Simulation summary

Crystal  Symmetry  System  Theory  Result  experimental value
Nb6Mn8Ni8Si7  Fm-3m  -  PBE  unit-cell parameter a 11.34 Å  -
PdAu  R-3m, no. 166  [1-100] axis strained uniaxially by +2.4%  PBE  unit-cell parameter a 2.926 Å; unit-cell parameter c 13.88 Å; mass density 14.95 g cm⁻³; average nearest-neighbor distance 2.851 Å; shortest Pd nearest-neighbour distance 2.851 Å; first-shell Pd bond distance (max.) 2.926 Å  -
MgZn4O5  P3m1  -0.5% biaxial strain in the (0001) plane  PBEsol  unit-cell parameter a 3.232 Å; unit-cell parameter c 26.09 Å; mass density 5.147 g cm⁻³; average nearest-neighbor distance 1.969 Å; shortest Mg nearest-neighbour distance 1.957 Å; first-shell Mg bond distance (max.) 1.981 Å  -
Ni4PbMn3O12  Im-3, no. 204  -  PBE+U  unit-cell parameter a 7.422 Å  -
TaMo  R-3m, no. 166  (0001) biaxial strain, ε = +4.5%  r2SCAN  unit-cell parameter a 9.577 Å; unit-cell parameter c 5.328 Å; mass density 13.04 g cm⁻³; average nearest-neighbor distance 2.664 Å; shortest Ta nearest-neighbour distance 2.664 Å; first-shell Ta bond distance (max.) 2.904 Å  -
Pt2Si  I4/mmm, no. 139  -  PBEsol  unit-cell parameter a 3.930 Å; unit-cell parameter c 5.943 Å; mass density 15.13 g cm⁻³; average nearest-neighbor distance 2.464 Å  a = 3.948, c = 5.963 Å (diffraction), density = 16.268 g/cm³ (X-ray)
ordered SnS0.8Se0.2  Immm, no. 71  (001) biaxial strain, ε = -2%  PBE  unit-cell parameter a 4.080 Å; b 5.780 Å; unit-cell parameter c 21.12 Å; mass density 5.339 g cm⁻³; average nearest-neighbor distance 2.891 Å; shortest Se nearest-neighbour distance 2.890 Å  -
Cr4Mn19B2C4  Imm2, no. 44  -  PBE  unit-cell parameter a 7.374 Å; b 10.50 Å; unit-cell parameter c 7.367 Å  -
YNbN2S  P-6m2  -  PBEsol  unit-cell parameter a 3.641 Å; unit-cell parameter c 12.65 Å; mass density 5.530 g cm⁻³; average nearest-neighbor distance 2.185 Å; shortest S nearest-neighbour distance 2.773 Å; first-shell S bond distance (max.) 2.889 Å  -
HfNb5N6  P-6m2  +1.2% uniaxial strain along [11-20]  PBEsol  unit-cell parameter a 2.980 Å; unit-cell parameter c 16.46 Å; mass density 9.464 g cm⁻³; average nearest-neighbor distance 2.190 Å; shortest Nb nearest-neighbour distance 2.173 Å; first-shell Nb bond distance (max.) 2.213 Å  -
CoAu2Cu  C2/m  at 12 GPa  PBEsol  unit-cell parameter a 8.494 Å; b 2.693 Å; unit-cell parameter c 4.790 Å; mass density 15.89 g cm⁻³; average nearest-neighbor distance 2.608 Å; shortest Co nearest-neighbour distance 2.611 Å  -
As4P3Br3  -  sheet, +2.4% uniaxial strain along a shortest lattice vector  PBE  unit-cell parameter a 3.737 Å; b 24.64 Å; average nearest-neighbor distance 2.509 Å; geometric thickness (center to center of the outermost atoms) 4.235 Å; shortest Br nearest-neighbour distance 2.673 Å; first-shell Br bond distance (max.) 2.839 Å  -